First-principles data

Li2CaTeI2 [I4/mmm, #139] was studied in r2SCAN+rVV10, where its theoretical E_g equals 2.65 eV.
Within r2SCAN meta-GGA, PbICl [Pnma, #62] is found to have a theoretical E_g of 3.11 eV.
As measured, CaNbO2N (Pnma) has an optical gap of 1.9 eV (powder, diffuse reflectance onset). Within r2SCAN+rVV10, CaNbO2N [P4bm] is found to have a theoretical E_g of 1.82 eV.
Au(NH3)Br [P21/m, #11] was studied in r2SCAN+D4, where its theoretical E_g equals 2.46 eV.
Within r2SCAN+rVV10, LiCaBiSe3 [Cm, #8] is found to have a theoretical E_g of 1.22 eV.
GdIrSnH2 [P63/mmc, #194] was studied in r2SCAN meta-GGA, where its theoretical E_g equals 0.00 eV.
Within HSE06 hybrid DFT, Li4HgP2 [R-3m, #166] is found to have a theoretical E_g of 1.10 eV.
Within HSE06 hybrid DFT, GaBH4 [R3m, #160] is found to have a theoretical E_g of 3.52 eV.
Within HSE06 hybrid DFT, Bi2SeS2 [R-3m] is found to have a theoretical E_g of 1.41 eV.
Zr2OsPtSb2 [P-4m2, #115] was studied in r2SCAN+rVV10, where its theoretical E_g equals 1.07 eV.
Within r2SCAN meta-GGA, CsLiWO4 [Cc] is found to have a theoretical E_g of 5.33 eV.
Within HSE06 hybrid DFT, Rb2NaTlF6 [Fm-3m] is found to have a theoretical E_g of 5.74 eV.
Pb2TeO5 [C2/c, #15] was studied in HSE06 hybrid DFT, where its theoretical E_g equals 3.46 eV.
Within HSE06 hybrid DFT, MoB2O6 [Cm, #8] is found to have a theoretical E_g of 4.29 eV.
Within DD-RSH-CAM with spin-orbit coupling, LiMgSb [Pnma, #62] is found to have a theoretical E_g of 1.19 eV.
Li2NiSn2 [I4/mmm, #139] was studied in r2SCAN meta-GGA, where its theoretical E_g equals 0.00 eV.
RbPb4CuTe5 [I-4, #82] was studied in r2SCAN meta-GGA, where its theoretical E_g equals 1.44 eV.
In the lab, HfGeTe4 (Cmc21) shows a band gap of 0.6 eV (UV-vis-NIR absorption). HfGeTe4 [Cmc21, #36] was studied in HSE06 hybrid DFT, where its theoretical E_g equals 0.71 eV.
SrTiSiO5 [C2/c, #15] was studied in HSE06 hybrid DFT, where its theoretical E_g equals 4.53 eV.
Ni3SnN [Pm-3m, #221] was studied in r2SCAN meta-GGA, where its theoretical E_g equals 0.00 eV.
Within r2SCAN meta-GGA, Ti3N2H2 [R-3m, #166] is found to have a theoretical E_g of 0.00 eV.
TlCu3Te3 [Immm, #71] was studied in r2SCAN+rVV10, where its theoretical E_g equals 0.00 eV.
Measurements on CuSCN (R3m) find a band gap of 3.6 eV (beta, hexagonal (rhombohedral), powder, UV-visible absorption). 3R β-CuSCN [R3m] was studied in DD-r2SCANH with spin-orbit coupling, where its theoretical E_g equals 4.00 eV.
Within G0W0 with spin-orbit coupling, BaAl2TeI6 [P1, #1] is found to have a theoretical E_g of 4.82 eV.
defect chalcopyrite HgGa2Te4 was studied in HSE06 hybrid DFT, where its theoretical E_g equals 1.47 eV.
Within HSE06 hybrid DFT, Sr2H2(BH4)Br [R3m, #160] is found to have a theoretical E_g of 4.22 eV.
SiP2OF2 [P1, #1] was studied in HSE06 hybrid DFT, where its theoretical E_g equals 1.20 eV.
GeWO4 [P2/c, #13] was studied in HSE06 hybrid DFT, where its theoretical E_g equals 3.03 eV.
Within HSE06 hybrid DFT, Cu2C6N5H4Br [Cc] is found to have a theoretical E_g of 2.41 eV.
When V3Pt (Pm-3n) is measured, the band gap is 0 eV (a metal, no gap). Within r2SCAN meta-GGA, A15 V3Pt [Pm-3n, #223] is found to have a theoretical E_g of 0.00 eV.
Within r2SCAN meta-GGA, KAgC2 [P4/mmm, #123] is found to have a theoretical E_g of 2.54 eV.
When Cs2O (R-3m) is measured, the band gap is 2.0 eV. Cs2O [P-31m, #162] was studied in HSE06 hybrid DFT, where its theoretical E_g equals 1.48 eV.